Experiment gives unstrained MoIr (Pmma) a band gap of 0 eV (a metal, no gap).
Q: What does r²SCAN+SOC give for B19 MoIr (space group Pmma) (uniaxially strained by -1% along [001])?
A: The calculated energy gap is 0.00 eV.

Task: estimate the rVV10 result for SnSe<sub>2</sub> (space group R-3m) (under an applied pressure of 3 GPa).
Answer: lowest optical phonon frequency at Γ (imaginary shown as negative) 99.23 cm^-1

Task: estimate the r²SCAN+SOC result for Cd3Se2Te (space group P3m1).
Answer: calculated energy gap 0.33 eV

In experiments on Ge (Fd-3m), the volume is 22.64 Å³/atom (298 K, diffraction).
Task: estimate the PBEsol result for Ge (space group I4/mmm).
Answer: mean atomic volume 18.3 Å^3/atom

Q: What does rev-vdW-DF2 give for Y<sub>3</sub>AsS<sub>2</sub> (space group P-3m1)?
A: The formation energy from the elements is -2.06 eV atom⁻¹.

Q: What does PET-OMat-S (machine-learned potential) give for Cd<sub>6</sub>HgS<sub>6</sub>Se (space group R3m)?
A: The lowest optical phonon frequency at Γ (imaginary shown as negative) is 19.57 cm^-1.

Task: estimate the HISS result for Zr2MoAu (space group Fm-3m) (+3% biaxial strain in the (001) plane, other dimensions held) (remark: without LO-TO splitting).
Answer: highest optical phonon frequency at Γ 191 cm^-1

Q: What does HSE06 give for BaMgZnGa<sub>2</sub> (space group I-4m2) (uniaxially strained by +2% along [110]) (remark: without LO-TO splitting)?
A: The highest optical phonon frequency at Γ is 225 cm^-1.

Q: What does PBEsol give for rhombohedral perovskite KNbO<sub>3</sub> (uniaxially strained by +1% along [1-100]) (remark: doubtful: the cells may differ in a second way, such as a distortion that only some of them made, so their differences needn't come from the stated change)?
A: The calculated smallest direct gap is 2.953 eV.

Q: What does LDA give for VMo3Ga2C2 (space group P3m1)?
A: The electronic DOS in a window of about ±0.2 eV centered on the Fermi energy is 0.677 states/eV per atom.

Task: estimate the PBEsol result for Ba2Sb3AsBi2 (space group P1).
Answer: formation energy from the elements -0.48 eV atom⁻¹

Q: What does MN12-L give for fcc Cu?
A: The electronic DOS in a window of about ±0.2 eV centered on the Fermi energy is 0.284 states/eV per atom and the mean Fermi speed is 11.47 10⁵ m/s.